DFT results

Mg3IrZn8 (space group #160) by DFT (r2SCAN) → field gradient Vzz (Ir) -0.71 ×10²¹ V/m², field gradient's asymmetry (Ir) 0.00, quadrupole coupling size (Ir) 14.1 MHz, highest NQR line (Ir) 7.04 MHz
SrAuGa2Al (space group #44) by DFT (r2SCAN) → quadrupole coupling size (Au) 126 MHz, highest NQR line (Au) 62.9 MHz
MgCd2ZnO4 (space group #74), Zn antisite on the Mg site, Δμ at the growth limit of lowest defect ΔH_f by r2SCAN with HSE06 band edges → formation energy with Fermi level at valence band top (charge 0) 0.12 eV
Co2PdPt9 (space group P4/mmm) by r2SCAN + SOC → orbital moments (spins along c, Co) 0.054 μB, orbital moments (spins along c, Pd) -0.008 μB, orbital moments (spins along a, Co) 0.057 μB, orbital moments (spins along a, Pd) -0.025 μB
NaCl-type LiI by LAK → isotropic shear modulus 11.6 GPa, isotropic Young's modulus 29.2 GPa, isotropic Poisson's ratio 0.259, elastic constant C11 30.6 GPa, elastic constant C12 15.0 GPa, elastic constant C13 15.0 GPa [observed: shear modulus = 10.89 GPa (rock salt, single crystal, 295 K, Hill average of single-crystal constants, ultrasonic pulse), Young's modulus = 27.45 GPa (NaCl structure, polycrystal, 298 K, Voigt-Reuss-Hill average of single-crystal constants, from single-crystal elastic constants), Poisson's ratio = 0.264 (single crystal, 300 K), C11 = 29.2 GPa (an adiabatic constant, at room temperature), C12 = 14 GPa (NaCl type, 298 K, adiabatic)]
Y2Co2Zn (space group #15) by DFT (r2SCAN) → magnon bandwidth 431 meV, fastest magnon speed 54 km/s, slowest magnon speed 32 km/s
CuPt-ordered GaAlAs2, Mn replacing Ga, Δμ at the growth limit of lowest defect ΔH_f by r2SCAN with HSE06 band edges (remark: further charges may be stable) → formation energy with Fermi level at valence band top (charge 0) 1.19 eV
CuZn2InSe4 (space group I-42m), Cu vacancy by DD-RSH-CAM → transition level above valence band (0/-1) 0.71 eV, transition level below conduction band (0/-1) 1.30 eV
MnNi15As4 (space group #123) by r2SCAN + SOC → magnetic anisotropy constant 0.032 MJ/m³, magnetic anisotropy energy 0.0076 meV per magnetic atom
KPO3NH3 (space group #14), 300 K by DFT (r2SCAN) → four phonon percent of heat carrying phonons scattering 10, tunnelling percent of conductivity 21
In2AlN3 (space group #36), native N interstitial by r2SCAN with HSE06 band edges → classical barrier to nonradiative capture (electron capture at charge +2) 0.32 eV
chalcopyrite CuBSe2 (space group #122), Si replacing B by hybrid DFT (HSE06) → transition level above valence band (+1/-1) 1.59 eV, transition level below conduction band (+1/-1) 0.80 eV
HfMnRhPt (space group I-4m2) by r2SCAN + SOC → orbital moments (spins along a, Rh) 0.026 μB, orbital moments (spins along a, Pt) 0.035 μB
Ir3S8 (space group #148) by DFT (r2SCAN) → field gradient Vzz (Ir) -3.95 ×10²¹ V/m², field gradient's asymmetry (Ir) 0.82, quadrupole coupling size (Ir) 78.0 MHz, highest NQR line (Ir) 43.1 MHz
Zr2MnNi2 (space group #71) by r2SCAN + SOC → magnetic anisotropy constant 0.90 MJ/m³, magnetic anisotropy energy 0.45 meV per magnetic atom
AgZn2F5 (space group #63) by r2SCAN + SOC → undoped Seebeck coefficient (a, 900 K) -554 μV/K, undoped Seebeck coefficient (b, 900 K) -1049 μV/K, undoped Seebeck coefficient (c, 900 K) -1032 μV/K